RS-DDH predicts that Sr₃Al₃Ge₂SbO₁₄ (P321, #150) has a calculated largest energy gap near the Fermi level of 6.938 eV and a calculated HOMO-LUMO gap of 6.938 eV.
MVS predicts that Tl substituting for Ga (site 2 of 3) in Ag3Ga2AlSe6 (I-4) (1 in 4) has a calculated largest energy gap near the Fermi level of 1.427 eV and a calculated HOMO-LUMO gap of 1.427 eV.
HISS gives Ti substituting for Pt in a sheet of PtTe2 (1 in 12) a calculated largest energy gap near the Fermi level of 1.047 eV and a calculated HOMO-LUMO gap of 1.047 eV.
GGA-PBEsol gives a boron-on-zinc substitution (site 3 of 3) in Ag2CdZn3Ga2S8 (P1) (1 in every 6 substituted) a calculated largest energy gap near the Fermi level of 1.375 eV and a calculated HOMO-LUMO gap of 0.000 eV.
HSE gives the Vac_P⁰ defect (site 3 of 8) in In₃GaAl₄P₈ (P3m1, #156) (48-site supercell) (remark: doubtful) a calculated largest energy gap near the Fermi level of 0.673 eV and a net μ_spin per cell of 1 μ_B.
DSH predicts that CuBS2 (I-42d) has a calculated largest energy gap near the Fermi level of 3.147 eV and a calculated HOMO-LUMO gap of 3.147 eV. Experiment gives it a band gap of 3.61 eV (powder, UV-Vis diffuse reflectance).
RS-DDH predicts that the Cr_V defect in Mg₃VO₄ (Cmmm, #65) (substitution level 1/4) has a calculated largest energy gap near the Fermi level of 3.260 eV, a calculated HOMO-LUMO gap of 3.260 eV, a net μ_spin per cell of 1 μ_B and a highest spin moment of any atom of 3.339 μ_B.
LDA gives chalcopyrite magnesium germanium phosphide a calculated largest energy gap near the Fermi level of 1.328 eV and a calculated HOMO-LUMO gap of 1.328 eV. In the lab, MgGeP2 (sphalerite, F-43m) shows a band gap of 2.0 eV.
GGA-PBEsol gives As substituting for Bi (site 2 of 2) in Bi4V2O11 (P-1) (1 in 8) a calculated largest energy gap near the Fermi level of 2.091 eV and a calculated HOMO-LUMO gap of 2.091 eV.
PBEsol+D3(BJ) predicts that the B_C defect (next to 4 Si) in SnSi₅C₆ (C222, #21) (substitution level 1/12) has a calculated largest energy gap near the Fermi level of 0.897 eV and a calculated HOMO-LUMO gap of 0.000 eV.
DD-RSH-CAM predicts that the Te_S⁰ defect (site 3 of 3) in Pb₈S₅SeTe₂ (P2/m, #10) (32-site supercell) has a calculated largest energy gap near the Fermi level of 0.339 eV and a calculated HOMO-LUMO gap of 0.339 eV.
GGA-PBEsol gives BaNiSe₂O₈ (R3̄, #148) a calculated largest energy gap near the Fermi level of 1.519 eV and a calculated HOMO-LUMO gap of 1.519 eV.
GGA-PBEsol gives Cd substituting for Al in K3AlO3 (C2/m) (1 in 4) a calculated largest energy gap near the Fermi level of 2.529 eV and a calculated HOMO-LUMO gap of 0.056 eV.
HSE06+D3(BJ) gives the Se_O defect (2-fold site) in CuSO₃ (C2/m, #12) (substitution level 1/18) (remark: doubtful) a calculated largest energy gap near the Fermi level of 2.408 eV.
DD-RSH-CAM gives a neutral Ti vacancy in K2Ag2TiSe4 (C222) (36-atom cell) (remark: doubtful: the moment doesn't fit the electron count, so bands are partly filled on this k-mesh) a calculated largest energy gap near the Fermi level of 1.474 eV, a calculated HOMO-LUMO gap of 0.000 eV, a net μ_spin per cell of 3.5 μ_B and a highest spin moment of any atom of 0.467 μ_B.
HSE predicts that MgZn₃Sn₂SO₇ (Cm, #8) (intermediate pair) has a calculated largest energy gap near the Fermi level of 2.767 eV, a calculated HOMO-LUMO gap of 2.767 eV and a pair interaction energy E_int (negative values indicate attraction) of -0.856 eV.